* SnAg2SiS4 (space group Pmn2_1): r²SCAN calculated V(∂Eg^dir/∂V) 2.16 eV, hydrostatic bulk modulus 42.9 GPa
* LiYF4 (space group I41/a): r²SCAN calculated V(∂Eg^dir/∂V) -5.67 eV, hydrostatic bulk modulus 86.4 GPa; vs expt.: bulk modulus = 81 GPa (Voigt average of ultrasonic elastic constants)
* α-gallium germanium telluride: r2SCAN+rVV10 calculated V(∂Eg^dir/∂V) 0.11 eV, hydrostatic bulk modulus 29.6 GPa
* Zn2NiTa2O8 (space group C2/c): r2SCAN+U calculated V(∂Eg^dir/∂V) -1.98 eV, d ln M/d ln V -0.03, hydrostatic bulk modulus 153 GPa
* Ho3GaS6 (space group Cmc21): r²SCAN (remark: 4f levels left out) calculated V(∂Eg^dir/∂V) 2.52 eV, hydrostatic bulk modulus 71.8 GPa
* Ag2SiS3 (space group Cmc21): r²SCAN calculated V(∂Eg^dir/∂V) -2.09 eV, hydrostatic bulk modulus 54.3 GPa
* Ba3Sr2Sb3 (space group P63/mcm): r2SCAN+rVV10 calculated V(∂Eg^dir/∂V) 0.96 eV, d ln M/d ln V 0.02, hydrostatic bulk modulus 29.4 GPa
* TaAlSrO5 (space group C2/c): r²SCAN calculated V(∂Eg^dir/∂V) -2.76 eV, hydrostatic bulk modulus 122 GPa
* Sr2BiCuO6 (space group C2/m): r²SCAN calculated V(∂Eg^dir/∂V) 1.49 eV, hydrostatic bulk modulus 92.8 GPa
* Bi2GeS4 (space group R-3m): r2SCAN+rVV10 calculated V(∂Eg^dir/∂V) 4.88 eV, hydrostatic bulk modulus 35.6 GPa
* ReBa2NaN4 (space group P2_1/m): r²SCAN calculated V(∂Eg^dir/∂V) 1.03 eV, hydrostatic bulk modulus 52.8 GPa
* DyWO4Br (space group P-1): r²SCAN (remark: 4f levels left out) calculated V(∂Eg^dir/∂V) 1.96 eV, hydrostatic bulk modulus 52.5 GPa
* InPS4 (space group C2/m): r2SCAN+rVV10 calculated V(∂Eg^dir/∂V) -2.10 eV, hydrostatic bulk modulus 22.6 GPa
* Ni5CrP6O24 (space group R3): r2SCAN+U calculated V(∂Eg^dir/∂V) -0.31 eV, d ln M/d ln V 0.67, hydrostatic bulk modulus 111 GPa
* Nb2TeO8 (space group C2/m): r²SCAN calculated V(∂Eg^dir/∂V) 0.95 eV, hydrostatic bulk modulus 12.1 GPa
* V3MoP6O24 (space group P1): r2SCAN+U calculated V(∂Eg^dir/∂V) -0.88 eV, d ln M/d ln V 0.49, hydrostatic bulk modulus 61.6 GPa
* SrCaZnSbAs (space group Cmc21): r2SCAN+rVV10 calculated V(∂Eg^dir/∂V) -1.46 eV, hydrostatic bulk modulus 45.4 GPa
* InGe2TaO8 (space group I-4m2): r²SCAN calculated V(∂Eg^dir/∂V) -9.33 eV, hydrostatic bulk modulus 220 GPa
* GaVO4 (gallium orthovanadate) (space group C2/m): r²SCAN calculated V(∂Eg^dir/∂V) -0.46 eV, hydrostatic bulk modulus 151 GPa
* Al4SrSe7 (space group Pmn2_1): r2SCAN+rVV10 calculated V(∂Eg^dir/∂V) 2.88 eV, hydrostatic bulk modulus 23.2 GPa
* BiSeCl (bismuth selenide chloride) (space group Pnma): r2SCAN+rVV10 calculated V(∂Eg^dir/∂V) -0.31 eV, hydrostatic bulk modulus 23.7 GPa
* Ga2TeS2 (space group I4_1md): r2SCAN+rVV10 calculated V(∂Eg^dir/∂V) 0.62 eV, hydrostatic bulk modulus 32.6 GPa
* NiBi2O6 (space group P4_2/mnm): r2SCAN+U calculated V(∂Eg^dir/∂V) -1.89 eV, d ln M/d ln V 0.05, hydrostatic bulk modulus 150 GPa
* ZnBa3ON2 (space group P4/mmm): r²SCAN calculated V(∂Eg^dir/∂V) 3.10 eV, hydrostatic bulk modulus 62.5 GPa
* P2Se2O9 (space group Cc): r²SCAN calculated V(∂Eg^dir/∂V) -4.69 eV, hydrostatic bulk modulus 59.2 GPa
* PtPbO2 (space group Imma): r²SCAN calculated V(∂Eg^dir/∂V) 9.36 eV, hydrostatic bulk modulus 97.4 GPa
* hexagonal ZnIn2S4 (space group P-3m1): r2SCAN+rVV10 calculated V(∂Eg^dir/∂V) -0.50 eV, hydrostatic bulk modulus 33.7 GPa
* C4H12Br4Se2Te (space group P2_1/c): r2SCAN+rVV10 calculated V(∂Eg^dir/∂V) 0.77 eV, hydrostatic bulk modulus 9.7 GPa
* SnPt2S6 (space group C2/m): r2SCAN+rVV10 calculated V(∂Eg^dir/∂V) 2.53 eV, hydrostatic bulk modulus 31.9 GPa
* Mo3Se2S4 (space group P3m1): r2SCAN+rVV10 calculated V(∂Eg^dir/∂V) -1.55 eV, hydrostatic bulk modulus 35.8 GPa
* CuTiTeO6 (space group C2/c): r²SCAN calculated V(∂Eg^dir/∂V) 6.25 eV, d ln M/d ln V 0.03, hydrostatic bulk modulus 76.4 GPa
* BaFe2Nb2P6O24 (space group R3): r2SCAN+U calculated V(∂Eg^dir/∂V) -0.55 eV, d ln M/d ln V -0.02, hydrostatic bulk modulus 55.8 GPa